First-principles data

ZrTi₂AlSi (I4/mmm) by r2SCAN meta-GGA -> E_form -0.67 eV atom⁻¹
CeCo₃P₂ (P6/mmm) by r2SCAN meta-GGA -> V/N 13.7 Å³ per atom
CeCo₂Ni₂Si (Cmmm) by r2SCAN meta-GGA -> density 8.37 g/cm^3, ΔE vs. competing phases 65 meV per atom, cohesion energy 4.94 eV atom⁻¹, density of states at the Fermi level 0.72 per eV per atom
LuCl₂F (Immm) by optB86b-vdW -> magnetization M 0.00 μB/atom
MnCo₃ (R3̄m) by r2SCAN meta-GGA -> density 8.32 g/cm^3, cohesion energy 4.42 eV atom⁻¹, density of states at the Fermi level 0.571 per eV per atom
hexagonal Gd2O3 (P-3m1) by r2SCAN meta-GGA -> calculated lowest direct bandgap 4.49 eV; vs measured: Gd2O3 (C2/m): optical gap 5.1 eV (roughly, at an unstated temperature, by electron energy-loss spectroscopy, on a thinned polycrystal)
ThMnCuGe₂ (P4/nmm) by r2SCAN meta-GGA -> density 9.00 g/cm^3, ΔE vs. competing phases 39 meV per atom, cohesion energy 4.68 eV atom⁻¹, density of states at the Fermi level 0.32 per eV per atom
Tl2CuNiCl6 (P4/mmm) by r2SCAN meta-GGA -> largest local moment 1.46 μB, μ_0M_s 0.00 T, spin polarization ratio at the Fermi energy (absolute value) 0.0 %, magnetic energy difference ΔE = E_other − EFM (lowest-energy other order) -73 meV per magnetic atom
TcAl₄ (Cm) by r2SCAN meta-GGA -> V/N 15.1 Å³ per atom
RbAu2Br6Cl (Cc), gap: HSE06, wavelength: 589, thickness: 500 by r2SCAN+rVV10 with independent particles and HSE06's gap -> ion-clamped dielectric constant within the independent-particle approximation (IPA) 5.68
CsCuF₆ (R3̄m) by r2SCAN meta-GGA -> E_form -1.65 eV atom⁻¹
Zn₂In₂Te₅ (C2) by r2SCAN meta-GGA -> E_form -0.51 eV atom⁻¹
BaSr₂SiO₅ (I4/mcm) by r2SCAN meta-GGA -> density 5.22 g/cm^3, cohesion energy 5.94 eV atom⁻¹
NiPSe3 (C2/m) by r2SCAN+rVV10 -> E_form -0.28 eV atom⁻¹
CsMo₃Te₃ (P6₃/m) by r2SCAN+rVV10 -> density 6.52 g/cm^3, cohesion energy 4.36 eV atom⁻¹
U₁₆O₃₁ (I4̄3m) by r2SCAN+U -> calculated electronic band gap 0.00 eV